Simulation summary

| crystal | space group | system | method | remark | result | experimental value |
|---|---|---|---|---|---|---|
| wurtzite CdSe | P63mc | - | DFT-HSE06 | - | calculated energy gap 1.6 eV | band gap 1.73 eV (wurtzite, at Γ) |
| Zr3TiSe8 | Pmm2 | sheet, 1 layer | r2SCAN+D3(BJ) | - | mean NN distance 2.560 Å; vertical height h between the lowest and highest atoms 6.138 Å; length of lattice vector a 3.739 Å; b-axis length 10.50 Å | - |
| L12 ZnPt3 (111) | - | 4.5-Å-thick slab | RPBE | - | calculated energy gap 0.0 eV | - |
| Ge2SSe | Pmn21 | - | rev-vdW-DF2 | - | length of lattice vector a 3.787 Å; b-axis length 10.81 Å; unit cell dimension c 4.355 Å | - |
| TaW2C3 | P-6m2 | - | PET-OMat-S (machine-learned potential) | - | minimum optical phonon frequency ω_min at the Γ point (imaginary modes negative) 124.2 cm-1 | - |
| MoO3 | - | P substituting for O (site 1 of 3) in a sheet, 16.7% P | DFT-PBEsol | - | length of lattice vector a 3.483 Å; b-axis length 3.793 Å; vertical height h between the lowest and highest atoms 7.360 Å; avg. dopant–NN distance 2.289 Å; change in the in-plane area per atom -7.005 % | - |
| Cu2InAlO4 | P-3m1 | - | DFT (LDA) | - | calculated energy gap 0.8 eV | - |
| MoCrO5S | Pm | - | r2SCAN+rVV10 | - | mean atomic volume 17 Å^3/atom | - |
| HfTa4C5 (100) | C2/m | 9.1-Å-thick slab | DFT-PBEsol | - | work function 4.5 eV | - |
| Si6C3SnGe2 (010) | Cm | 16.2-Å-thick slab | DFT-PBE | - | E_surf 1.2 J/m^2 | - |
| Li2ClBr | R-3m | neutral Cl-on-Br antisite defect (Cl_Br), 28-atom supercell, referenced to the pure elements | PET-OMat-S (machine-learned potential) | - | defect formation enthalpy ΔH_f -0.6 eV | - |
| TiVO4 | Cmmm | neutral V vacancy, 24-atom cell | DFT-PBEsol | - | mean density of states in a window of roughly ±0.4 eV centred on E_F 0.213 states/eV per atom; total spin magnetic moment of the cell 0.001 μB; largest single-site spin moment (m_max) 0.000 μB | - |
| TaNbC2 | P-3m1 | neutral Ta vacancy (V_Ta), 32-atom host supercell | PW91 | - | mean density of states in a window of roughly ±0.4 eV centred on E_F 0.321 states/eV per atom | - |
| Mo4S3Te5 | Pm | free-standing 2D crystal, 2 ML | PBE+D3(BJ) | doubtful | work function 4.9 eV | - |
| Al2CS | R3m | - | SevenNet-0 (machine-learned potential) | - | E_f -0.5 eV atom⁻¹ | - |
| pyrite-type SnO2 | Pa-3 | (001) surface, 10.2 Å film | DFT (LDA) | - | CBM depth below vacuum 7.0 eV | SnO2 (P42/mnm): electron affinity 4.8 eV |
| MnRhP4 (110) | P2/m | 9.7-Å-thick slab | DFT-r2SCAN | - | mean density of states in a window of roughly ±0.2 eV centred on E_F 0.341 states/eV per atom; spin polarisation near the Fermi level -50.67 %; largest single-site spin moment (m_max) 1.396 μB | - |
| Au5CuSn6 (10-10) | P-3m1 | 7.5-Å-thick slab | DFT-PBEsol | - | mean NN distance 2.710 Å; film thickness (nucleus to nucleus) 5.906 Å; closest atom–atom distance 2.584 Å | - |
| ZrS2 | Pnma | - | r2SCAN+D3(BJ)-ATM | - | average electron effective mass 0.77 m₀ | - |
| W2MoS6 | Cm | sheet, 2 layers | DFT-PBE | - | calculated direct band gap 1.642 eV | - |
| Mg3CdCu8 | P-4m2 | neutral Cu vacancy (V_Cu) (site 1 of 2), 24-atom host supercell | DFT-PBEsol | - | mean density of states in a window of roughly ±0.4 eV centred on E_F 0.366 states/eV per atom | - |
| HfTaNbC3 | I4mm | Mo substituting for Nb, 1 in 5 | MS2 | - | mean density of states in a window of roughly ±0.4 eV centred on E_F 0.300 states/eV per atom | - |
| Mg2AsCl (11-20) | R3m | 8.7-Å-thick slab | LAK | - | CBM depth below vacuum 4.1 eV | - |
| LaScTa2O8 | C222 | - | DFT-PBEsol | doubtful | harmonic average of the effective mass of holes over crystal directions 2.073 m₀ | - |
| PbFCl-type ZrOS | - | neutral H interstitial defect (H_i), 48-atom supercell, referenced to the pure elements | DFT-r2SCAN | - | defect formation enthalpy ΔH_f 2.2 eV | - |
| GaAl2As3 | I-4m2 | - | DFT-PBEsol | - | length of lattice vector a 4.024 Å; unit cell dimension c 17.04 Å | - |
| Sr2F3Cl (11-20) | R3m | 4.2-Å-thick slab | PBEsol+D3(BJ) | - | E_surf 0.7 J/m^2 | - |
| Zn8SeS3Te4 | I-4m2 | - | DFT-PBEsol | - | harmonic average of the effective mass of holes over crystal directions 0.220 m₀; enthalpy of mixing ΔH_mix from the P-4m2 end members Zn2SeTe and Zn2STe 1.692 meV atom⁻¹ | - |
| SrZrNi4P4 | C2/m | - | DFT-r2SCAN | - | mean density of states in a window of roughly ±0.4 eV centred on E_F 0.343 states/eV per atom | - |
| GaAl2N3 | Cm | Sn substituting for Al (site 2 of 4), 1 in 12 | DFT-r2SCAN | - | calculated largest gap near E_F 3.052 eV; calculated energy of the lowest unoccupied state relative to the highest occupied state 0.000 eV | GaAl2N3 (alloy, P63mc): band gap 4.87 eV (film, optical transmittance and reflectance) |
| LaAsI6 | R3 | - | r2SCAN+rVV10 | - | maximum phonon frequency at Γ (simulation cell) 172.0 cm-1; enthalpy of mixing ΔH_mix from the R-3 end members LaI3 and AsI3 20.09 meV atom⁻¹ | - |
| luzonite-type InGa3P4 | - | - | DFT-PBEsol | doubtful | Debye temperature from elastic constants 387.9 K | - |